Measurements on GeTe (R3m) at ambient pressure find a shear modulus of 23.4 GPa (ultrasonic pulse-echo time of flight). Measurements on GeTe (rhombohedral, R3m) at ambient pressure find a Young's modulus of 58.5 GPa (ceramic, 300 K, derived from ultrasonic sound velocities). Calculations on alpha-GeTe (at 3 GPa) with GGA-PBEsol yield a shear modulus (Hill average) of 44.06 GPa, a Young's modulus (Hill average) of 106.6 GPa, an elastic constant C11 of 130.2 GPa, an elastic constant C12 of 24.33 GPa and an elastic constant C13 of 40.82 GPa.

As measured, TiAl (P4/mmm) has a shear modulus of 58.5 GPa (single crystal, relaxed, resolved on {111}<11-2> slip system, from measured elastic constants) and a Young's modulus of 176 GPa. With PET-OMAD-S (machine-learned potential), we obtain for the Ti-Al compound TiAl [P-3m1, trigonal] a shear modulus (Hill average) of 57.05 GPa, a Young's modulus (Hill average) of 141.6 GPa, an elastic constant C11 of 161.9 GPa, an elastic constant C12 of 62.00 GPa, an elastic constant C13 of 40.85 GPa and an elastic constant C33 of 208.8 GPa.

Calculations on Ir3Si [Pm-3m] with MACE-MPA-0 (machine-learned potential) yield a shear modulus (Hill average) of 125.9 GPa, a Young's modulus (Hill average) of 336.3 GPa, an elastic constant C11 of 473.5 GPa, an elastic constant C12 of 275.3 GPa, an elastic constant C44 of 147.7 GPa and a Poisson's ratio (Hill average) of 0.336.

Calculations on Ge3Si [P-4m2, tetragonal] with GGA-PBEsol yield a shear modulus (Hill average) of 53.31 GPa, a Young's modulus (Hill average) of 129.2 GPa, an elastic constant C11 of 153.8 GPa, an elastic constant C12 of 22.46 GPa and an elastic constant C13 of 48.48 GPa.